Benchmark for YbTaO4 (C2/c)

### Volume
| source | value | notes |
|---|---|---|
| experiment | 11.89 Å³/atom | diffraction |
| DFT-PBE | 12.29 Å³/atom | calculated |
| DFT (r2SCAN) | 11.87 Å³/atom | calculated |